Calculated properties

According to PBEsol, GaAl2P3 (C222) (-2% biaxial strain in the (010) plane) has a volume of 20 Å³/atom. At the GFN1-xTB (tight binding) level, h-boron nitride (uniaxially strained by -0.8% along [1-100]) shows a volume of 9 Å³/atom. Experimentally, unstrained BN (P63/mmc) has a volume of 9.04 Å³/atom (diffraction). According to PET-MAD-S 1.6 (machine-learned potential), monoclinic In4P2NSb (Cm) has a volume of 25 Å³/atom. According to PBE, beta1-divanadium hydride has a volume of 10 Å³/atom. At the PBE level, orthorhombic strontium titanium oxide (Amm2) shows a volume of 12 Å³/atom. Experimentally, SrTiO3 (Pm-3m) has a volume of 11.91 Å³/atom (diffraction). At the PBEsol level, orthorhombic Pb3GeSn2 (Imm2) (biaxially strained by +3% in the (010) plane) shows a volume of 37 Å³/atom. According to MACE-MPA-0 (machine-learned potential), cubic carbon (Fd-3m) has a volume of 6 Å³/atom. Measurements on it find a volume of 5.67 Å³/atom (diffraction). At the PBEsol level, monoclinic ordered Hf0.5Zr0.5O2 (P2_1/c) shows a volume of 13 Å³/atom.